Crystal	Symmetry	System	measured	Method	Remark	Result
trigonal Cd6Se5Te	P3m1, no. 156	neutral Te on the Se site (site 5 of 5), supercell size: 36 atoms, reference: pure elements	-	r2SCAN	-	E_f 0.4 eV
perovskite KMgF3	Pm-3m, no. 221	neutral K vacancy defect, supercell size: 40 atoms, reference: pure elements	-	PBE+D3(BJ)	doubtful: it includes the strain energy of another functional's geometry	E_f 6.8 eV
NbMo3C2N2	P3m1	under +1.2% of biaxial strain in the (0001) plane	-	PBE	-	density of states N(E) averaged over approximately E_F ± 0.4 eV 0.314 states/eV per atom
NASICON-type RbSn2P3O12	-	substitutional In impurity at the Sn site (site 2 of 2), 1-in-4 replacement	-	PBEsol	-	lattice parameter a 8.428 Å; c 24.22 Å; average of the 6 shortest interatomic distances from the doping site 2.131 Å; relative change in mean atomic volume 2.100 %
alpha-WB	-	(110) slab, 5.5 Å thick	-	PET-OMAD-S (machine-learned potential)	-	surface energy per unit area 2.8 J m-2
rhombohedral Ti2MnB6 (titanium manganese boride)	R-3m, no. 166	-	-	r2SCAN+rVV10	-	magnetic moment per atom 0.3 Bohr magnetons per atom
β-Si3N4	-	neutral interstitial Si, 28-atom supercell	undoped Si3N4 (amorphous): band gap 5.0 eV (approximate value)	PBE0@PBE	doubtful	calculated max. energy gap near E_F 2.583 eV
monoclinic WO3	P21/c	neutral O vacancy (site 1 of 6), 32-atom cell	-	PBEsol	-	maximum change in position of a host atom 0.430 Å
trigonal Sn3SiC4	P3m1, no. 156	-	-	PBEsol	-	calculated density 6.235 g/cm3; mean nearest-neighbour distance 1.989 Å; lattice parameter a 3.067 Å; c 14.13 Å; average distance d_avg from C to the 4 nearest atoms 1.894 Å
TiH2 (titanium hydride)	-	film, in (101) orientation,, approximately 8 Å thick, with O on the outermost H sites	-	LDA	-	vacuum work function 5.3 eV
Hf2CSn MAX phase	P63/mmc, no. 194	neutral Hf vacancy defect, supercell size: 32 atoms, reference: pure elements	-	PBE	doubtful: it includes the strain energy of another functional's geometry	E_f 3.6 eV
monoclinic Pb6S5Se	C2/m, no. 12	(100) slab, 6.4 Å thick	-	LAK	-	valence band maximum below the vacuum level 4.5 eV
trigonal InAlPAs	P3m1, no. 156	(11-20) slab, 8.2 Å thick	-	rev-vdW-DF2	-	E_vac − E_CBM 4.0 eV
α-GeSe	Pnma	sheet, 1 layer	GeSe (Pnma): band gap 1.26 eV (nanostructure, 4 layers, diffuse reflectance)	LDA	-	calculated band-gap energy 1.1 eV
WMoS2Se2	P3m1	neutral Mo vacancy, 24-atom cell, from the pure elements	-	rev-vdW-DF2	-	E_f 5.6 eV
tetragonal SrAuSi3 (strontium gold silicide)	I4mm, no. 107	neutral N at an interstitial site, (001) biaxial strain ε = +0.75% (indexed on the ordered crystal's axes), 25 atoms per cell, elemental reference states	-	PBEsol	-	E_f -0.2 eV